Calculated properties

| Compound | Symmetry | System | Functional | Remark | Result | expt. |
|---|---|---|---|---|---|---|
| Al1 Ga1 N3 Sc1 | P3m1 | on the lattice of ScInAlN3 | LDA | - | calculated direct band gap 1.935 eV | - |
| Al2CGe | P63/mmc | - | MACE-MPA-0 (machine-learned potential) | - | Hill shear modulus 32.76 GPa; Hill Young's modulus E_H 89.04 GPa; second-order elastic constant C11 198.9 GPa; second-order elastic constant C12 95.85 GPa; second-order elastic constant C13 43.41 GPa; second-order elastic constant C33 191.9 GPa | - |
| Au1 Na2 | I4/mcm | - | GGA-PBEsol | - | intrinsic resistivity at 300 K 4 μΩ-cm | - |
| As1 Rb1 Sn1 | P6_3mc | on the lattice of KSnAs | r2SCAN+D3(BJ) | - | calculated E_gap 0.7 eV | - |
| AlB2-type HfB2 | - | at 7.5 GPa | GGA-PBEsol | - | bulk resistivity × MFP, c direction 23.22 10⁻¹⁶ Ω m² | - |
| Bi1 Ca1 N1 Sr2 | P4/mmm | - | GGA-PBEsol | - | Θ_D (elastic) 304.1 K | - |
| BeSO4 | I-4 | -1% biaxial strain in the (001) plane | HSE06@PBE | - | calculated E_gap 9.1 eV | - |
| Na1 O2 Tl1 | R-3m | - | r²SCAN | doubtful: it includes the strain energy of another functional's geometry | heat of formation -1.2 eV/atom | - |
| alpha-LiFeO2-type LiInO2 | - | +2% biaxial strain in the (001) plane | HSE06@PBE | - | calculated direct band gap 3.953 eV | - |
| AlB2-type ZrB2 | - | - | vdW-DF-cx | - | average volume per atom 10 Å^3/atom | volume 10.18 Å³/atom (diffraction) |
| B4 ZnO | - | +2.4% biaxial strain in the (0001) plane | LDA | - | orientationally averaged effective hole mass (harmonic average) 0.425 m_e; strain energy 8.898 meV/atom; average in-plane stress (tensile positive) 5.313 GPa | unstrained ZnO (wurtzite, P63mc): hole mass 0.6 m_e (298 K) |
| Cu1 Ni1 Ti1 W1 | F-43m | - | GGA-PBE | - | average volume per atom 14 Å^3/atom | - |
| defect chalcopyrite ZnAl2Se4 | - | - | rev-vdW-DF2 | - | m_e* 0.18 m_e | - |
| Be2 Mg1 N2 | P-3m1 | at 3 GPa | HSE06@PBE | - | calculated direct band gap 6.705 eV | - |
| Al1 B1 N2 | P-4m2 | +3% shear strain between [001] and [100] | TPSS | - | calculated direct band gap 3.186 eV | - |
| rock-salt ZrC | Fm-3m | at 3 GPa | PET-OMAD-S (machine-learned potential) | - | longitudinal wave speed c_L in a polycrystal 7.837 km/s; speed of sound (shear waves, polycrystal) 4.573 km/s; Θ_D (elastic) 649.7 K | ZrC (Fm-3m) at ambient pressure: longitudinal speed of sound 8.24 km/s (298 K), Debye temperature 649 K (calorimetric, per gram-atom basis, average or preferred value, low-temperature heat capacity) |
| Al1 N3 Sc2 | P3m1 | - | GGA-PBEsol | - | average volume per atom 13 Å^3/atom | - |
| Ta1 Ti1 W2 | Cmm2 | - | r²SCAN | - | calculated E_gap 0.0 eV | - |
| S2 Se1 Zn3 | I-4m2 | - | PBE0@PBE | - | calculated direct band gap 3.662 eV | - |
| AuPd2In | P-3m1 | - | GGA-PBEsol | - | ab-plane ρ × λ 9.858 10⁻¹⁶ Ω m²; bulk resistivity × MFP, c direction 14.17 10⁻¹⁶ Ω m²; ν_VRH 0.397; longitudinal wave speed c_L in a polycrystal 3.805 km/s; speed of sound (shear waves, polycrystal) 1.576 km/s; Θ_D (elastic) 207.7 K | - |
| delta-TiN | - | at 5 GPa | GGA-PBEsol | without LO-TO splitting | highest optical phonon frequency at Γ 554 1/cm | - |
| Al1 Ti1 | P-6m2 | 3 + 3 superlattice | r²SCAN | - | average volume per atom 17 Å^3/atom | - |
| Ge1 V3 | Pm-3n | on the lattice of V3Sn | LDA | - | D(E) averaged from about 0.2 eV below to about 0.2 eV above E_F 1.527 states/eV per atom | - |
| Nb1 W3 | Pm-3m | on the lattice of NbIr3 | GGA-PBEsol | - | D(E) averaged from about 0.2 eV below to about 0.2 eV above E_F 1.235 states/eV per atom; Fermi-surface average of v_F 4.167 10⁵ m/s; second-order elastic constant C12 602.2 GPa; second-order elastic constant C44 -213.3 GPa | - |